{"compound": "Y₆C₂PS₃(010) surface", "space_group": "C2/m, No. 12", "system": "5.6 Å film", "method": "HSE06", "theoretical electronic band gap [eV]": 0.00}
{"compound": "Mo₃VS₆Se₂", "space_group": "P-6m2, No. 187", "system": "neutral molybdenum-on-sulfur antisite defect (site 2 of 3), 36-atom cell", "method": "r2SCAN+rVV10", "theoretical energy gap between occupied and unoccupied states [eV]": 0.000}
{"compound": "Fe₂PtNi", "space_group": "I4/mmm, No. 139", "system": "neutral vacant platinum site, 32-atom cell, from the pure elements", "method": "r2SCAN+rVV10", "remark": "doubtful: it includes the strain energy of another functional's geometry", "defect formation enthalpy ΔHf [eV]": 3.03}
{"compound": "LaScPt2", "space_group": "P4/mmm", "method": "PBEsol", "volume per atom [A^3/atom]": 20.0}
{"compound": "Sn₄Bi₂P(10-11) surface", "space_group": "R-3m, No. 166", "system": "3.7 Å film", "method": "r2SCAN+rVV10", "work function Φ [eV]": 4.31}
{"compound": "Sc₅Ga₂N₇(100) surface", "space_group": "C2/m, No. 12", "system": "9.8 Å film", "method": "PBEsol", "remark": "doubtful: this method may have relaxed the cell to another structure than the given one", "ionization potential [eV]": 4.89}
{"compound": "AgInSe2", "space_group": "P3m1", "measured": "AgInSe2 (I-42d): highest zone-centre phonon = 219 cm⁻¹ (single crystal, polarised far-infrared reflectivity at room temperature)", "method": "PBEsol", "remark": "without LO-TO splitting", "top zone-centre optical mode [cm-1]": 213}
{"compound": "Hf2FeIr2CoGa2", "space_group": "P-4m2", "system": "neutral Ga-on-Fe antisite, 32-atom cell, from the pure elements", "method": "N12", "remark": "doubtful: it includes the strain energy of another functional's geometry", "defect formation enthalpy ΔHf [eV]": 0.88}
{"compound": "Mg₃Nb₆O₁₁", "space_group": "P-3m1, No. 164", "system": "beryllium incorporated on the magnesium sublattice (4-fold site), 1 in 9", "method": "r2SCAN+D3(BJ)-ATM", "substitution energy E_sub [eV]": 1.42}
{"compound": "NbMoIr4Al2", "space_group": "P4/mmm", "method": "r²SCAN", "electronic density of states near the Fermi level (within about 0.4 eV) [states/eV per atom]": 0.391}
{"compound": "Ca2ZnN2", "space_group": "I4/mmm", "system": "(100) surface, 7.1 Å film", "method": "r²SCAN", "surface energy σ [J m-2]": 1.37}
{"compound": "Sr3Mg2Al4", "space_group": "C2/m", "system": "(110) surface, 8.8 Å film", "method": "r²SCAN", "remark": "doubtful: it includes the strain energy of another functional's geometry", "surface energy σ [J m-2]": 0.54}
{"compound": "tetragonal Sr₂FeReO₆", "method": "r2SCAN+rVV10", "remark": "doubtful", "electronic density of states near the Fermi level (within about 0.4 eV) [states/eV per atom]": 0.223, "spin polarisation near the Fermi level [%]": -99.61, "largest local magnetic moment (spin contribution) [μ_B]": 3.851}
{"compound": "TiAl₆(100) surface", "space_group": "C2/m, No. 12", "system": "14.2 Å film", "method": "WC", "remark": "doubtful: it includes the strain energy of another functional's geometry", "surface energy σ [J m-2]": 1.08}
{"compound": "BaCaZnS3", "space_group": "Cmcm", "method": "HSE06", "theoretical largest Eg near the Fermi energy [eV]": 3.155, "theoretical energy gap between occupied and unoccupied states [eV]": 3.155}
{"compound": "In₂Ga₂P₃As(010) surface", "space_group": "Cm, No. 8", "system": "8.1 Å film", "method": "r²SCAN", "electron affinity χ [eV]": 3.68}
{"compound": "Ba₂GeBi₅", "space_group": "I4mm, No. 107", "system": "neutral germanium-on-bismuth antisite defect (5-fold site), 32-atom cell", "method": "HSE06", "remark": "doubtful: the cells may differ in a second way, such as a distortion that only some of them made, so their differences needn't come from the stated change", "electronic density of states near the Fermi level (within about 0.4 eV) [states/eV per atom]": 0.408}
{"compound": "V₃N₂", "space_group": "R-3c, No. 167", "system": "neutral vacant vanadium site, 40-atom cell", "method": "r²SCAN", "electronic density of states near the Fermi level (within about 0.4 eV) [states/eV per atom]": 0.575}
{"compound": "Ti₃WIr₂", "space_group": "P4/mmm, No. 123", "method": "r²SCAN", "volume per atom [A^3/atom]": 15.2}
{"compound": "Sc₄PdIn₃(110) surface", "space_group": "P4/mmm, No. 123", "system": "7.0 Å film", "method": "PBEsol", "electronic density of states near the Fermi level (within about 0.2 eV) [states/eV per atom]": 0.984}
{"compound": "ordered BaSn₀.₅Ge₀.₅", "space_group": "P2₁/m, No. 11", "method": "BEEF-vdW", "electronic density of states near the Fermi level (within about 0.4 eV) [states/eV per atom]": 0.504}
{"compound": "TlHgCl3", "space_group": "Pnma", "system": "(010) surface, 6.4 Å film", "method": "HSE06", "remark": "doubtful: it includes the strain energy of another functional's geometry", "surface energy σ [J m-2]": 0.04}
{"compound": "TaTi₃V₆W₂", "space_group": "R3m, No. 160", "method": "HSE06", "theoretical electronic band gap [eV]": 0.00}
{"compound": "YPS", "space_group": "Pnma, No. 62", "method": "PBEsol", "theoretical energy gap between occupied and unoccupied states [eV]": 0.043, "theoretical largest Eg near the Fermi energy [eV]": 0.285}
{"compound": "RbKCaH4", "space_group": "I4mm", "system": "(100) surface, 4.4 Å film", "method": "HSE06", "ionization potential [eV]": 4.78}
{"compound": "Ru₄IrCo₅", "space_group": "P3m1, No. 156", "system": "copper incorporated on the cobalt sublattice (site 1 of 5), 5% Cu", "method": "r²SCAN", "electronic density of states near the Fermi level (within about 0.4 eV) [states/eV per atom]": 0.892, "spin polarisation near the Fermi level [%]": -31.13, "total magnetization of the cell [μ_B]": 33.5, "largest local magnetic moment (spin contribution) [μ_B]": 1.886}
{"compound": "trigonal Na3InCl6", "space_group": "P-31c", "system": "(0001) surface, 18.5 Å film", "method": "mTASK", "electron affinity χ [eV]": 3.46}
{"compound": "LaAu2", "system": "(110) film, about 8 Å thick, with Pt for the outermost Au", "method": "BEEF-vdW", "electronic density of states near the Fermi level (within about 0.2 eV) [states/eV per atom]": 0.587}
{"compound": "ZnSiO₃", "space_group": "R3m, No. 160", "system": "nitrogen incorporated on the oxygen sublattice (site 1 of 3), 8.33% N", "method": "PBEsol", "theoretical energy gap between occupied and unoccupied states [eV]": 0.269}
{"compound": "CaSnO₃", "space_group": "Cmcm, No. 63", "method": "WC", "ΔEf [eV/atom]": -2.42}
{"compound": "RbAu₂AsS₄(001) surface", "space_group": "I222, No. 23", "system": "8.6 Å film", "method": "PBEsol", "surface energy σ [J m-2]": 0.12}
{"compound": "US2O9", "space_group": "P-1", "system": "neutral O vacancy (site 4 of 9), 24-atom cell, from the pure elements", "method": "r²SCAN", "defect formation enthalpy ΔHf [eV]": 2.46}